At the PBE+U level, Eu2BO3Br in P21/c shows a volume of 18.5 Å³/atom.

According to SevenNet-l3i5 (machine-learned potential), ZnO in P42/mnm (remark: without LO-TO splitting) has a highest zone-center phonon frequency of 542 cm-1. Experiment gives ZnO (P63mc) a highest zone-centre phonon of 551.7 cm⁻¹ (single crystal, 10 K, inelastic neutron scattering).

At the r²SCAN+D3(BJ) level, monoclinic Sc6Se2Te7 in C2/m shows a formation energy of -1.51 eV/atom.

At the DFT (PBE) level, WMo3Ag2Pt2 in Pmm2 (remark: doubtful: it includes the strain energy of another functional's geometry) shows a formation energy of 0.16 eV/atom.

At the DFT (PBE) level, tetragonal ZnGeO2 in P4mm (keeping the SnGeO2 lattice) (remark: doubtful) shows a hole mass (harmonic mean over directions) of 1.050 m_e.

According to MACE-MPA-0 (machine-learned potential), trigonal AlNbTe2 in P-3m1 has a shear modulus (Hill average) of 25.22 GPa, a Young's modulus (Hill average) of 59.57 GPa, an elastic constant C11 of 94.48 GPa, an elastic constant C12 of 16.45 GPa, an elastic constant C13 of 18.85 GPa and an elastic constant C33 of 27.90 GPa.

At the DFT (PBEsol) level, tetragonal CrAu4 in I4/m (ferromagnetic) (remark: doubtful: it includes the strain energy of another functional's geometry) shows a formation energy of 0.07 eV/atom.

At the Stillinger-Weber (force field) level, 4H-zinc sulfide in P63mc ((0001) biaxial strain, ε = +2.4%) shows an energy relative to the unstrained cell of 6.581 meV/atom and a mean in-plane stress, positive in tension of 2.316 GPa.

According to r²SCAN+D3(BJ), a sheet of In2SeS (remark: doubtful) has an electron affinity of 4.36 eV.

According to rev-vdW-DF2, SnO in Pmn21 has a volume of 19.0 Å³/atom. In experiments on SnO (P4/nmm), the volume is 17.46 Å³/atom (diffraction).

At the DFT (LDA) level, Mg3Cu2O4Cl2 in I4/mmm (at 6 GPa) shows a density of states within about 0.4 eV of the Fermi level of 0.144 states/eV per atom.

According to DFT (PBEsol), monoclinic Ge3Si in Cm ((001) biaxial strain, ε = +3%) has a volume of 23.1 Å³/atom.

At the TPSS level, hexagonal NbC (niobium carbide) in P-6m2 (keeping the NbN lattice) shows a density of states within about 0.2 eV of the Fermi level of 0.746 states/eV per atom and a mean Fermi velocity of 4.045 10⁵ m/s.

At the SCAN level, monoclinic SiHfCN in Cm (remark: doubtful: it includes the strain energy of another functional's geometry) shows a formation energy of -0.59 eV/atom.

At the PET-OMat-S (machine-learned potential) level, orthorhombic Ru5Rh in Pmm2 shows a volume of 13.8 Å³/atom.

At the DFT (r2SCAN) level, orthorhombic HfVW2Si4 in Pmm2 shows a density of 9.756 g/cm³, a mean distance to the nearest neighbour of 2.546 Å, a lattice constant a of 3.028 Å, a lattice constant b of 7.709 Å, a lattice constant c of 5.174 Å and a mean distance from the V site to its 12 nearest neighbours of 2.801 Å.

At the GW (G₀W₀@PBE) level, BaPbTi2O6 in Fm-3m shows a calculated smallest direct gap of 3.257 eV.

At the DFT (LDA) level, hexagonal SiO2 (silica) in P6222 shows a calculated smallest direct gap of 7.125 eV. As measured, SiO2 (P42/mnm) has an optical gap of 8.75 eV (single crystal, 290 K, optical absorption threshold).

At the PET-OMat-S (machine-learned potential) level, monoclinic In2Ga5P2Sb5 in Cm shows a formation energy of -0.14 eV/atom.

At the EAM (force field) level, CuCo2Ni in R-3m shows a bulk modulus of 161 GPa.

According to PBE+D3(BJ), monoclinic In3GaS4 in Cm (keeping the In3GaSe4 lattice) has a mean distance to the nearest neighbour of 2.505 Å and a mean distance from the S site to its 3 nearest neighbours of 2.538 Å.

At the r²SCAN+rVV10 level, orthorhombic ReMo3S8 in Imm2 shows a density of states within about 0.4 eV of the Fermi level of 0.230 states/eV per atom.

At the revPBE level, Al5PAs3Sb in Cm (remark: doubtful) shows a mean electron effective mass of 0.33 m_e.

According to PET-MAD-S 1.6 (machine-learned potential), trigonal InBNSb in P3m1 ((0001) biaxial strain, ε = -1.2%) has an energy relative to the unstrained cell of 3.652 meV/atom and a mean in-plane stress, positive in tension of -2.864 GPa.

According to AM05, tetragonal SnV2CGe2 in I-4m2 has a calculated band gap of 0.00 eV.

According to PET-OMat-S (machine-learned potential), rhombohedral Bi in R-3m (-1% biaxial strain in the (0001) plane) has a volume of 36.3 Å³/atom. Experimentally, unstrained Bi (R-3m) has a volume of 35.38 Å³/atom (diffraction).

At the DFT (PBE) level, rhombohedral Mg3Mn18Sn7 in R3 shows a calculated gap between filled and empty bands at the mesh's k-points, which can be wider than the band gap (0 if under 0.1 eV) of 0.00 eV.

According to PET-OMat-S (machine-learned potential), Co2GaAl in P4/mmm (+1% uniaxial strain along [110]) has an energy relative to the unstrained cell of 0.800 meV/atom and a uniaxial stress, positive in tension of 2.203 GPa.

According to GW (G₀W₀@PBE), cubic perovskite cesium magnesium fluoride has a calculated smallest direct gap of 10.58 eV.

At the PW91 level, hexagonal WSi2 in P6222 (+2.4% biaxial strain in the (0001) plane) shows an energy relative to the unstrained cell of 17.43 meV/atom and a mean in-plane stress, positive in tension of 8.108 GPa.

At the GW (G₀W₀@PBE) level, orthorhombic Si3Ge2Sn in Imm2 shows a calculated smallest direct gap of 0.673 eV.

At the DFT (PBEsol) level, orthorhombic InS in Pnnm (started as P21/c) shows an energy relative to the Pnnm structure of 0.00 meV/atom.